When Mo3Ag [Cmmm] is calculated with DFT-PBE, the crystal density is 10.11 g/cc, the nearest-neighbor distance averaged over all atoms is 2.715 Å, the lattice parameter a is 3.202 Å, the lattice constant b is 4.410 Å, the c is 9.203 Å and the Ag-site bond length averaged over the 8 nearest neighbours is 2.810 Å. When Sc4Y3N7 [Cm] (biaxially strained by -2% in the (001) plane) is calculated with DFT-r2SCAN, the average volume per atom is 12 Å3/atom. When alpha-HFeO2 (biaxially strained by -0.75% in the (001) plane) is calculated with DFT-PBE (remark: not the ground state), the lattice parameter a is 9.860 Å, the lattice constant b is 2.985 Å, the c is 4.650 Å, the crystal density is 4.312 g/cc, the nearest-neighbor distance averaged over all atoms is 1.406 Å and the minimum first-shell coordination distance d_min of O is 1.006 Å. Experiment gives HFeO2 (Pnma) a = 9.956, b = 3.021, c = 4.608 Å (295 K, on the paper's own axes). Experiment gives unstrained HFeO2 (goethite (α), Pnma) a density of 4.3 g/cm³. We ran SevenNet-0 (machine-learned potential) on Ru2Hf2AsP [P-6] (biaxially strained by -1% in the (0001) plane) and found that its energy difference ΔE with respect to the unstrained lattice is 1.591 meV atom⁻¹ and its mean in-plane normal stress in the tension-positive convention is -1.609 GPa. We ran revPBE on MgHgPb3Te5 [R3m] (pressurized to 2 GPa) and found that its average volume per atom is 32 Å3/atom. We ran Tersoff (force field) on cubic gallium(III) nitride and found that its average volume per atom is 11 Å3/atom. When GaN (P63mc) is measured, the volume is 11.52 Å³/atom (diffraction). When Co2Ni2Cu4Al7 [P3m1] (-1.2% biaxial strain in the (0001) plane) is calculated with EAM (force field), the average volume per atom is 15 Å3/atom. When hexagonal La2O2S [P-3m1] (-0.75% biaxial strain in the (0001) plane) is calculated with RPBE, the computed minimum vertical band gap is 3.350 eV. We ran revPBE on WCrN2 [P-62m] and found that its magnetization M is 0.4 μB per atom. When PtW [Pmma] (biaxially strained by -1% in the (100) plane) is calculated with DFT (LDA), the average volume per atom is 15 Å3/atom. When Cu3Ni [Cmme] is calculated with PET-OMat-S (machine-learned potential), the formation enthalpy is 0.1 eV atom⁻¹. We ran PBE+D3(BJ) on cubic lithium bismuthide (-2.25% axial strain along [111] at fixed cross-section) (remark: doubtful: the gap is so narrow that the bands may be inverted) and found that its orientationally averaged effective hole mass (harmonic average) is 0.181 m0. When orthorhombic perovskite barium plumbate (+1% axial strain along [100] at fixed cross-section) is calculated with DFT-r2SCAN, the energy difference ΔE with respect to the unstrained lattice is 0.746 meV atom⁻¹ and the uniaxial tensile stress (negative in compression) is 1.952 GPa. We ran DFT-PBEsol on In3Sn [Pmmn] and found that its average volume per atom is 26 Å3/atom. When CuInTe2 (copper indium telluride) [P3m1] is calculated with DFT-PBEsol, the GH is 15.02 GPa, the Hill-averaged Young's modulus is 40.66 GPa, the elastic modulus C11 is 68.15 GPa, the elastic modulus C12 is 39.80 GPa, the elastic modulus C13 is 27.45 GPa and the elastic modulus C33 is 92.14 GPa. Measurements on CuInTe2 (chalcopyrite, I-42d) find a Young's modulus of 64 GPa (ultrasound). When MoW3S6Se2 [Cm] is calculated with PET-OMAD-S+D3(BJ) (machine-learned potential), the average volume per atom is 17 Å3/atom. We ran SevenNet-0 (machine-learned potential) on SiGe [P3m1] and found that its elastic modulus C44 is 28.55 GPa. We ran DFT-PBE on ZnGeN2 (zinc germanium nitride) [P3m1] and found that its lowest optical-branch frequency at the BZ center (negative for an imaginary mode) is 118.3 cm-1. We ran DFT-PBE on SrRuO3 (SRO) [Pnma] (shear strain of +1.5% between the [010] and [001] directions) and found that its magnetization M is 0.4 μB per atom. As measured, SrRuO3 (Pnma) has a net moment of 0.324 μB/atom (roughly, extrapolated to 0 K, by SQUID magnetometry, on a single crystal). When B2 MoW (uniaxial [111] strain of -3%) is calculated with DFT-PBEsol, the lattice parameter a is 3.132 Å, the crystal density is 15.13 g/cc, the nearest-neighbor distance averaged over all atoms is 2.641 Å, the minimum first-shell coordination distance d_min of Mo is 2.641 Å, the maximum first-shell bond length around molybdenum is 2.736 Å and the mean ε_trans is 0.936 %. We ran PBE+D3(BJ) on Au2InSnSb2 [R3m] (-1.5% uniaxial strain along [0001]) and found that its electronic density of states near the Fermi level (within about 0.2 eV) is 0.414 states/eV per atom. When Zn5SSe2Te2 [R3m] (uniaxial [11-20] strain of +2.4%) is calculated with Stillinger-Weber (force field), the energy difference ΔE with respect to the unstrained lattice is 4.427 meV atom⁻¹ and the uniaxial tensile stress (negative in compression) is 2.321 GPa. When Ni (nickel) is calculated with DFT (LDA), the average volume per atom is 10 Å3/atom. In the lab, it shows a volume of 10.94 Å³/atom (293 K, diffraction). When Zn2NaKF6 [Fm-3m] (uniaxial [001] strain of -1.5%) is calculated with DFT-PBE, the average volume per atom is 14 Å3/atom. When tetragonal hafnia is calculated with GW (G₀W₀@LDA), the computed minimum vertical band gap is 6.509 eV. Measurements on HfO2 (monoclinic, P21/c) find a smallest direct gap of 5.61 eV (powder, 300 K, diffuse reflectance). When Zr4GeSb7 [Pm] is calculated with DFT-r2SCAN, the formation enthalpy is -0.6 eV atom⁻¹. When a sheet of W2MoS6 (+2.4% uniaxial strain in its plane, at right angles to a shortest lattice vector) is calculated with DFT-r2SCAN, the computed VBM–CBM gap is 1.8 eV. When B2 CoAl [Pm-3m] is calculated with DFT-PBE, the electronic density of states near the Fermi level (within about 0.2 eV) is 0.448 states/eV per atom and the mean carrier speed at the Fermi energy is 3.037 10⁵ m/s. We ran DFT-PBEsol on kesterite copper zinc tin sulfide ((001) in-plane biaxial strain of -2.4%, no out-of-plane cell relaxation) and found that its energy difference ΔE with respect to the unstrained lattice is 13.60 meV atom⁻¹ and its mean in-plane normal stress in the tension-positive convention is -4.654 GPa. When Re2CaBaH18 [P-3m1] (uniaxial [0001] strain of +3.6%) is calculated with DFT-PBE, the computed minimum vertical band gap is 3.571 eV. We ran DFT-PBE on Ta3ZrSi4 [Pmmm] (remark: doubtful: it includes the strain energy of another functional's geometry) and found that its formation enthalpy is -0.3 eV atom⁻¹. We ran PET-OMAD-S (machine-learned potential) on SnGeSi [P-3m1] (uniaxial [11-20] strain of -1.5%) and found that its average volume per atom is 25 Å3/atom.